Calculated properties

At the r²SCAN+rVV10 level, scheelite-type YAsO4 in I4_1/a, No. 88 shows a computed band gap of 4.92 eV.
In the lab, AgNbO3 (Pbcm) shows a volume of 12.15 Å³/atom (292 K, diffraction). At the r²SCAN+rVV10 level, AgNbO3 in Cmcm, No. 63 shows a cell volume per atom of 12.0 A^3/atom.
At the r²SCANh level, Ag8Al7SbO16 in P1, No. 1 shows a computed minimum direct band gap of 2.46 eV, a computed E_g (with SOC) of 2.30 eV, a calculated density of 5.71 g/cm3 and a signed distance to the hull of all other phases (positive above) of 133 meV atom⁻¹.
According to the study of adsorption in HSE06+D4 (starting from r²SCAN+rVV10's structures), the (010) surface of Si4Te3Se in P2/c, No. 13 has a HSE06+D4 adsorption energy of oxygen of -0.05 eV, a HSE06+D4 adsorption energy of sulfur of -0.81 eV and an E_ads(O) − E_ads(S) (HSE06+D4) of 0.764 eV.
According to DFT (r2SCAN), La3HgO2 in P4mm, No. 99 has a cell volume per atom of 27.3 A^3/atom.
According to DFT (r2SCAN), the (100) surface of MgHf3N4 in I4/mmm has a surface energy σ of 1.65 J m-2.
At the DFT (r2SCAN) level, the (010) surface of Ag16Zn8Si8Se31S in P1, No. 1 shows a surface energy σ of 0.32 J m-2.
Measurements on ZnGa2Te4 (defect chalcopyrite, I-4) find a density of 5.67 g/cm³ (structure uncertain). According to r²SCAN+rVV10, ZnGa2Te4 in I-42m, No. 121 has a calculated density of 5.67 g/cm3 and a cohesive energy (E_coh) of 2.98 eV atom⁻¹.
At the derived from HSE06 and from a hydrogen-like model (on r²SCAN's band mass) level, B_{Si} in BeZnSi2As4 in I-4, No. 82 shows a distance from the dopant's acceptor transition level to the nearer of the VBM and CBM of 0.05 eV.
According to HSE06+D3, Mg2Ga2Se5 in P-3m1, No. 164 has a computed band gap of 1.53 eV.
According to DFT (r2SCAN), Mg2MnWO6 in P-1 has an E_form of -2.54 eV atom⁻¹.
According to DFT (r2SCAN), LiRuP in P4/nmm, No. 129 has a computed band gap of 0.00 eV.
According to DFT (r2SCAN), the (211) surface of PdCdSb in F-43m, No. 216 has a surface energy σ of 0.87 J m-2.
At the DFT (r2SCAN) level, the (310) surface of TiW7 in Im-3m shows a surface energy σ of 3.87 J m-2.
According to DFT (r2SCAN), Hf2TiO6 in Pbcn, No. 60 has a shear modulus of 74 GPa and an E of 194 GPa.
At the DFT (r2SCAN) level, Nb3Rh in Pm-3n shows an elongation of the equilibrium crystal habit of 1, a flatness of the Wulff construction of 1, an average surface energy of the equilibrium crystal shape of 2.661 J m-2, a nanoparticle formation energy (size 5 nm) of 0.030 eV atom⁻¹ and a Wadell sphericity of the Wulff polyhedron of 0.98.